DFT-PBE gives Ta replacing Ti (TaTi) in Co1 Si2 Ti1 Zr1 (#119) (20% Ta) a density of states within about 0.4 eV of the Fermi level of 0.817 states/eV per atom, a spin polarisation near the Fermi level of 19.35 %, a net spin moment of the cell of 6.285 μB and a largest spin moment on one atom of 0.818 μB.
DFT-PBEsol predicts that Co1 Fe2 Ni1 (#123) has a density of states within about 0.4 eV of the Fermi level of 1.072 states/eV per atom, a spin polarisation near the Fermi level of -70.33 % and a largest spin moment on one atom of 2.802 μB.
DFT-PBE predicts that Pd1 Si2 Ti1 (#26) has a density of states within about 0.4 eV of the Fermi level of 0.474 states/eV per atom.
DFT-PBEsol gives B4 In2 N3 P3 (#8) a density of states within about 0.4 eV of the Fermi level of 0.173 states/eV per atom.
DFT-PBE predicts that ReCoP (Pnma) has a density of states within about 0.4 eV of the Fermi level of 0.815 states/eV per atom, a shear modulus (Hill average) of 105.2 GPa, a Young's modulus (Hill average) of 280.2 GPa, a Poisson's ratio (Hill average) of 0.331, a longitudinal speed of sound in a polycrystal of 5.708 km/s and a transverse speed of sound in a polycrystal of 2.866 km/s.
DFT-PBE gives As1 In4 N3 (#8) a density of states within about 0.4 eV of the Fermi level of 0.097 states/eV per atom.
DFT-PBEsol gives P replacing C (PC) in Ag2 Ba2 C1 S1 (#187) (1 in 4) (remark: doubtful) a density of states within about 0.4 eV of the Fermi level of 0.282 states/eV per atom.
DFT (r2SCAN) predicts that delta′-NbN (P63/mmc) has a density of states within about 0.4 eV of the Fermi level of 0.189 states/eV per atom.
Experiment gives Fe1 H1 O2 (Pnma) an ordered moment of 3.64 μB (for Fe, 64.8 K, neutron powder diffraction). DFT (r2SCAN) predicts that Fe1 H1 O2 (#31) has a density of states within about 0.4 eV of the Fermi level of 0.073 states/eV per atom, a spin polarisation near the Fermi level of -54.28 % and a largest spin moment on one atom of 3.948 μB.
DFT-PBEsol gives W2MoS8O (Cmmm) a density of states within about 0.4 eV of the Fermi level of 0.539 states/eV per atom.
LAK predicts that In replacing Ta (InTa) (site 2 of 4) in C2 Si1 Ta1 (#156) (25% In) has a density of states within about 0.4 eV of the Fermi level of 0.223 states/eV per atom.
LAK predicts that Au1 Ga1 Li2 (#216) has a density of states within about 0.4 eV of the Fermi level of 0.287 states/eV per atom.
TPSS gives Bi1 Hf3 Sb1 W3 (#146) a density of states within about 0.4 eV of the Fermi level of 0.568 states/eV per atom.
vdW-DF-cx gives the (100) surface of Pd1 Pt1 Si2 (#31) (5.3 Å film) a density of states within about 0.4 eV of the Fermi level of 0.433 states/eV per atom.
DFT-PBE gives a neutral Si vacancy (VSi) (next to 3 Co, 1 Ni and 6 Si) in Co2 Ni1 Si6 (#164) (36-atom cell) a density of states within about 0.4 eV of the Fermi level of 0.306 states/eV per atom.
PBE+D3(BJ) gives TaMoSe4 (P-6m2) a density of states within about 0.4 eV of the Fermi level of 0.364 states/eV per atom.